Calculated properties

Calculations on Pb3HfTi2O9 (Cm) with r2SCAN yield a ΔEf of -2.6 eV/atom.
Calculations on iridium monosilicide (P213) with PET-OMat-S (machine-learned potential) yield a volume per atom of 14 Å^3/atom. As measured, IrSi (Pnma) has a volume of 13.99 Å³/atom (diffraction).
With PBEsol, we obtain for InMnO3 (P63/mmc) (-2.4% biaxial strain in the (0001) plane, other dimensions held) (remark: not the ground state) a nearest-neighbor distance averaged over all atoms of 1.954 angstrom, a smallest first-neighbour distance of oxygen of 1.897 angstrom and a longest O–neighbour distance in the first coordination sphere of 1.908 angstrom.
With LDA, we obtain for ordered W0.5Mo0.5 (Cmme) a volume per atom of 15 Å^3/atom.
Calculations on In2Mn2Ga2O9 (Pbam) with r2SCAN yield a net spin moment of 0.4 μB per atom.
With PBE, we obtain for MnNiF4 (Cmmm) (remark: without LO-TO splitting) a maximum zone-center phonon frequency (no LO-TO splitting) of 423 1/cm.
Calculations on niobium monophosphide (I41md) ((001) plane strained biaxially by -1%) with PBEsol (remark: without LO-TO splitting) yield a maximum zone-center phonon frequency (no LO-TO splitting) of 394 1/cm. Measurements on unstrained NbP (I41md) find a highest zone-centre phonon of 391 cm⁻¹ (single crystal, Raman at room temperature).
With SevenNet-0+D3(BJ) (machine-learned potential), we obtain for ferroelectric LN a G_VRH of 50.45 GPa, a Young's modulus (Voigt–Reuss–Hill average) of 130.3 GPa, an elastic stiffness constant C11 of 171.4 GPa, an elastic stiffness constant C12 of 65.94 GPa, an elastic stiffness constant C13 of 67.24 GPa and an elastic stiffness constant C33 of 193.4 GPa. As measured, it has a shear modulus of 66.2 GPa (trigonal, single crystal, 293 K, Hill average of single-crystal constants, adiabatic, resonance), a Young's modulus of 170 GPa, a C11 of 203 GPa (trigonal, 298 K), a C12 of 53 GPa (single crystal), a C13 of 75 GPa (single crystal) and a C33 of 245 GPa (single crystal, constant field).